Computed values

Formula, Symmetry, System, experiment, Theory, Remark, Result
C54 RuAl2, -, -3% (001) biaxial strain, -, N12-SX, -, V/N 13.0 Å3/atom
rhombohedral Ti2CS, R3m, same cell size and shape as Hf2CS, -, WC, "doubtful: the average over energy may be far from the value at the Fermi level itself, and can even change the other way", "near-Fermi-level density of states (DOS, window half-width ≈ 0.2 eV) 0.263 states/eV per atom"
tetragonal NiLiZn5, P4/mmm, -, -, MACE-MPA-0 (machine-learned potential), -, "stiffness matrix element C44 28.01 GPa; isotropic Poisson ratio (VRH) 0.363; v_L (polycrystal) 4.058 km s⁻¹; speed of sound (shear waves, polycrystal) 1.883 km s⁻¹; θ_D^el 257.5 K"
orthorhombic Ge2Sn5Si, Cmm2, -, -, MACE-MPA-0 (machine-learned potential), -, Γ-point frequency of the computational cell's topmost phonon branch 289.9 cm^-1; formation energy referenced to the Cmme phases of GeSi3 and GeSn3 47.31 meV per atom
NaZn2GaO4, I-42m, "+2% biaxial strain in the (110) plane, other dimensions held", -, DFT-LDA, -, theoretical lowest direct band-gap energy E_dir 1.621 eV
MnFe3, Pm-3m, -, -, DFT (r2SCAN), -, cell length a 3.713 Å; mass density 7.217 g/cc; mean nearest-neighbour distance 2.625 Å
ZnGa3Al4, Imm2, -, -, DFT (PBEsol), without LO-TO splitting, highest optical phonon frequency at Γ 335 cm^-1
rhombohedral In3Al2N2P3, R3m, -1.2% strain applied along the [1-100] axis, -, DFT (PBEsol), -, V/N 19.0 Å3/atom
monoclinic Cs4HCl2Br, P2/m, -, -, DFT (PBEsol), -, V/N 40.8 Å3/atom
Cd2Zn2SeTe3, Pmm2, -, -, TASK, -, CBM effective mass 0.14 m_0
monoclinic Tl2SnCd2Te4, C2/m, -, -, MS0, -, reciprocal of the direction-averaged inverse hole effective mass 0.294 m_0
tetragonal BaPdInSn2, I4mm, -, -, DFT (PBEsol), -, E_f -0.66 eV per atom
monoclinic AlNbO4, C2/m, "(001) biaxial strain, ε_∥ = +2%, ε_⊥ = 0", -, DFT (PBEsol), -, frequency of the lowest Γ-point optical mode (negative values denote imaginary frequencies) 109.2 cm^-1; mean clamped-ion dielectric constant 4.210; polarization-averaged long-wavelength refractive index 2.052
tetragonal HfZrRu2Sb2, P-4m2, -, -, PET-OMAD-S (machine-learned potential), without LO-TO splitting, highest optical phonon frequency at Γ 186 cm^-1
orthorhombic NbMo2In9, Fmmm, -, -, DFT (r2SCAN), -, net spin moment 0.15 μB/atom
monoclinic CdHg2MgS4, Cm, -, -, DFT (PBEsol), -, reciprocal of the direction-averaged inverse hole effective mass 0.237 m_0
antiperovskite Sr3SnO, -, -, -, DFT (PBEsol), -, V/N 26.5 Å3/atom
tetragonal Mg2Nb2Ti, I4/mmm, -, -, MACE-MPA-0 (machine-learned potential), -, stiffness matrix element C11 163.0 GPa; stiffness matrix element C12 51.49 GPa; stiffness matrix element C13 65.94 GPa; stiffness matrix element C33 156.4 GPa; stiffness matrix element C44 46.13 GPa
orthorhombic TiWSi2, Pmn21, -, -, DFT (r2SCAN), -, E_f -0.39 eV per atom
tetragonal Zn2GaPN4, I-4, -, -, PET-OMAD-S (machine-learned potential), -, E_f -0.57 eV per atom
cubic Tl3VSe4, I-43m, +4.5% (111) biaxial strain, "unstrained Tl3VSe4 (I-43m): highest zone-centre phonon = 365.9 cm⁻¹ (300 K, Raman)", DFT (r2SCAN), without LO-TO splitting, highest optical phonon frequency at Γ 373 cm^-1
Ca2LaNbO6, R3, -2% biaxial strain in the (0001) plane, -, MACE-MPA-0 (machine-learned potential), -, V/N 14.5 Å3/atom
rhombohedral GeC, R-3m, +1.5% (10-10) biaxial strain, -, DFT (r2SCAN), -, theoretical energy band gap 0.60 eV
cubic Ca2ZrFeO6, Fm-3m, -, -, PET-OMat-S (machine-learned potential), -, frequency of the lowest Γ-point optical mode (negative values denote imaginary frequencies) -212.8 cm^-1